Simulation summary

1. Ni (Fm-3m): RPBE average DOS within approximately ±0.4 eV of the Fermi level 1.563 states/eV per atom, spin polarization around the Fermi energy -72.96 %, highest spin moment of any atom 0.704 Bohr magnetons; vs observed: ordered moment 0.6 μB (for Ni, reduced to saturation at 0 K)
2. Ge1 Si7 (R3): GFN1-xTB (tight binding) average DOS within approximately ±0.4 eV of the Fermi level 0.230 states/eV per atom
3. WO₃ (tungsten oxide) (P4/mmm), neutral O monovacancy (VO) (site 2 of 2), under -1% of biaxial strain in the (001) plane, 32-atom cell: GGA-PBE calculated maximum gap around the Fermi energy 0.526 eV, calculated E_gap (HOMO-LUMO) 0.000 eV; vs observed: undoped WO3 (P21/c): band gap 2.7 eV (indirect)
4. ReWS4 (Pm): PBE+D3(BJ) mean atomic volume 17.1 Å³ per atom